Simulation summary

Compound, Symmetry, Method, Remark, Energy of formation [eV per atom], experiment
Zn2Si, Fm-3m, PET-OMAD-S (machine-learned potential), -, 0.10, -
Ta4Nb7, P-1, PET-MAD-S 1.6 (machine-learned potential), -, 0.00, -
CuAuInSn2, P3m1, HSE, -, 0.03, -
Hf3Fe4Ga, R-3m, r2SCAN+rVV10, -, -0.10, -
PtPd, Pmmn, RPA@r2SCAN, doubtful: it includes the strain energy of another functional's geometry, -0.03, -
KNi2Te2, I4/mmm, GGA-PBEsol, -, -0.38, -
TaV3Pt4, Pmm2, GGA-PBEsol, -, -0.45, -
RhAu8, I4/mmm, PET-OMat-S (machine-learned potential), -, 0.04, -
SrTiO3, P4mm, SevenNet-l3i5+D3(BJ) (machine-learned potential), -, -3.24, "SrTiO3 (Pm-3m): formation enthalpy -1671 kJ/mol (298 K, Kubaschewski's thermochemical tables)"
ordered ZrPdCuGa0.5Al0.25In0.25, I-42m, DFT-LDA, doubtful: it includes the strain energy of another functional's geometry, -0.57, -
Ag2AsOF5, Imm2, GGA-PBEsol, -, -1.44, -
Sc3TlO, Pm-3m, MS1, -, -1.50, -
MnCdZn2, I4/mmm, HSE, doubtful: it includes the strain energy of another functional's geometry, 0.09, -
La2CoNiC, P4/mmm, r²SCAN, -, -0.16, -
NbMo3, Immm, r2SCAN+SOC, doubtful: it includes the strain energy of another functional's geometry, -0.09, -
ordered SrMgZn0.5Hg1.5Si2, Cm, GGA-PBEsol, -, -0.24, -